First-principles data

Formula & Symmetry & Case & Method & Remark & Result & experimental value \\
\hline
Sn$_3$Ir$_4$FeLa$_2$ & No. 115 & constrained to the La$_2$FeIr$_4$Ge$_3$ lattice & PET-OMat-S (machine-learned potential) & - & elastic modulus C$_{44}$ 41.91 GPa; Voigt-Reuss-Hill Poisson ratio ν$_{VRH}$ 0.412; polycrystalline longitudinal elastic wave velocity v$_l$ 4.605 km/s; polycrystalline shear wave velocity 1.784 km/s; Debye temperature derived from elastic moduli 226.8 K & - \\
AlZn$_2$AgTe$_4$ & No. 121 & - & r2SCAN meta-GGA & - & theoretical E$_g$ (direct) 1.583 eV & - \\
Sn$_5$SSe$_3$Te & No. 107 & uniaxial [001] strain of +1% & HSE06 hybrid DFT & - & average transverse strain -0.070 % & - \\
ZrAu$_3$NaTe$_4$ & No. 111 & - & vdW-DF3-opt2 & - & energy difference ΔE with respect to the P$\bar{4}$3m ordered configuration 116.1 meV per atom & - \\
Mo$_2$VSn$_2$S$_{10}$ & No. 164 & - & rVV10 & - & magnetic moment per atom 0.07 μB per atom & - \\
2H delafossite silver aluminate & - & +6.75% [0001]/[11$\bar{2}$0] shear strain & HSE06+BSE & - & index of refraction n at a wavelength of 589 nm accounting for electron-hole attraction 2.465 & - \\
WMoNb$_2$Se$_8$ & No. 6 & - & HSE06+D3(BJ) & - & average DOS within approximately ±0.4 eV of the Fermi level 0.286 states/eV per atom & - \\
SrP & P63/mmc & started as NiAs type & r2SCAN meta-GGA & - & E$_f$ -0.74 eV per atom & - \\
Pd$_3$Mo & No. 194 & - & HSE06 hybrid DFT & without LO-TO splitting & highest-frequency Γ mode without LO–TO splitting 240 cm^-1 & - \\
BiIn$_2$Ni$_2$Pd$_2$Sb & No. 6 & - & PET-OMat-S (machine-learned potential) & - & polycrystalline shear modulus in the Voigt-Reuss-Hill approximation 24.46 GPa; isotropic Young's modulus in the Voigt–Reuss–Hill (VRH) scheme 67.44 GPa; Voigt-Reuss-Hill Poisson ratio ν$_{VRH}$ 0.379; polycrystalline longitudinal elastic wave velocity v$_l$ 3.662 km/s; polycrystalline shear wave velocity 1.619 km/s; Debye temperature derived from elastic moduli 201.1 K & - \\
CuAs$_2$O$_6$ & No. 2 & uniaxial [010] strain of -2.4% & CAM-B3LYP & - & magnetic moment per atom 0.11 μB per atom & - \\
Fe$_3$LaSr$_2$O$_9$ & No. 164 & under biaxial strain of -1% in the (0001) plane & HSE06 hybrid DFT & - & magnetic moment per atom 0.87 μB per atom & - \\
CHI$_3$ & No. 173 & at 3 GPa & HSE06+BSE & - & ground-state direct-exciton binding energy 0.538 eV & - \\
AuBiOS & Cmme & - & DFT (PBEsol) & - & theoretical band gap E$_g$ 0.00 eV & - \\
BiMnKCl$_6$ & No. 149 & - & HSE06 hybrid DFT & - & highest spin magnetic moment among all atomic sites 4.560 Bohr magnetons & - \\
Ni2Cu7 & P-31m & - & DFT (PBEsol) & - & bulk modulus B$_0$ 184 GPa & - \\
Ni$_2$WSi$_3$ & No. 26 & under biaxial strain of +1.5% in the (100) plane & HSE06 hybrid DFT & - & theoretical band gap E$_g$ 0.00 eV & - \\
Hg$_3$Zn$_2$S$_2$Te$_3$ & No. 8 & - & B3PW91 & - & theoretical band gap E$_g$ 0.55 eV & - \\
NiLaMg$_2$ & No. 63 & - & DFT (PBEsol) & - & volume 21.6 Å3/atom & volume 22.75 Å³/atom (diffraction) \\
Ag$_2$NiFe & No. 99 & - & DFT-LDA & - & magnetic moment per atom 0.80 μB per atom & - \\
Pt6Mn5Cu & C2/m & - & DFT (PBEsol) & not the ground state & volume 14.2 Å3/atom & - \\
Mg3OSe2 & Immm & - & DFT (PBEsol) & - & volume 16.5 Å3/atom & - \\
Pt$_2$Re$_2$Se$_5$Te$_3$ & No. 156 & - & r²SCAN+rVV10 & doubtful & volume 23.1 Å3/atom & - \\
La2CuN3 & Immm & +1.2% biaxial strain in the (100) plane & MACE-MPA-0 (machine-learned potential) & - & volume 15.4 Å3/atom & - \\
Cu$_2$AgCo$_9$ & No. 2 & -1.5% biaxial strain parallel to (001), zero out-of-plane strain & r2SCAN meta-GGA & - & magnetic moment per atom 1.38 μB per atom & - \\
Ru$_3$Ge & No. 225 & constrained to the Fe$_3$Ge lattice & DFT (PBEsol) & - & theoretical band gap E$_g$ 0.00 eV & - \\
S8O & Pca21 & at 8 GPa & GW (G0W0@r²SCAN) & - & theoretical band gap E$_g$ 2.86 eV & - \\
magnesium orthosilicate & No. 164 & - & HSE06 hybrid DFT & - & volume 10.4 Å3/atom & Mg2SiO4 (Pnma): volume 10.33 Å³/atom (298 K, diffraction) \\
InCs$_2$H$_5$ & No. 123 & - & DD-RSH-CAM & - & theoretical band gap E$_g$ 3.58 eV & - \\
FeBaSbO$_6$ & No. 149 & opposite spins on successive (10$\bar{1}$1) layers & OFR2 & - & magnetic moment per atom 0.00 μB per atom & - \\
SnCa$_2$Te$_5$ & No. 8 & constrained to the Ba$_2$SnTe$_5$ lattice & r2SCAN meta-GGA & - & nearest-neighbor distance averaged over all atoms 2.904 angstrom; average Ca-site bond length (8 nearest neighbors) 3.772 angstrom & - \\
CoMgLi$_2$N$_2$ & No. 160 & - & PET-OMat-S (machine-learned potential) & not the ground state & polycrystalline shear modulus in the Voigt-Reuss-Hill approximation 74.91 GPa; isotropic Young's modulus in the Voigt–Reuss–Hill (VRH) scheme 181.4 GPa; elastic modulus C$_{11}$ 204.7 GPa; elastic modulus C$_{12}$ 56.05 GPa; elastic modulus C$_{13}$ 62.30 GPa; elastic modulus C$_{33}$ 173.3 GPa & - \\